DFT results

Crystal, Symmetry, Method, Largest share of its atoms other than O and H that dissolve or leave as gas at pH 0 from −0.2 to 0.2 V [%], "Volume of the solids with oxygen that it turns into where it is least stable at pH 0 from −0.2 to 0.2 V, over its own", Largest driving force to decompose in water at pH 0 from −0.2 to 0.2 V [eV per atom]
Fe24AsS23, #99, "a Pourbaix diagram (r2SCAN, with tabulated energies of ions and oxides)", 100, 0.00, 0.44
FeSe, P4/nmm, "a Pourbaix diagram (r2SCAN, with tabulated energies of ions and oxides)", 100, 0.00, 0.47